Compound	Symmetry	Case	Method	Result	observed
NiAs-type SnPt	P6₃/mmc	ε_biax = -0.75% in the (0001) plane	DFT-r2SCAN	average volume per atom 20 Å3/atom	unstrained SnPt (P63/mmc): volume 19.78 Å³/atom (diffraction)
La2AgAu3Si4	C222	-	DFT-PBEsol	electronic DOS in a window of about ±0.4 eV centered on the Fermi energy 0.261 states/eV per atom; GH 60.23 GPa; Hill-averaged Young's modulus 154.6 GPa; highest zone-center phonon frequency of the computed cell 423.7 cm⁻¹; mixing energy relative to LaAg₂Si₂ and LaAu₂Si₂ in the I4/mmm structure -5.795 meV/atom; isotropic Poisson ratio (VRH) 0.284	-
face-centered tetragonal indium	-	ε_biax = +1.5% in the (100) plane	DFT-PBEsol	average volume per atom 26 Å3/atom	unstrained In (I4/mmm): volume 26.14 Å³/atom (diffraction)
Ga₆Si₅	R3̄c	-	DFT-HSE06	average volume per atom 19 Å3/atom	-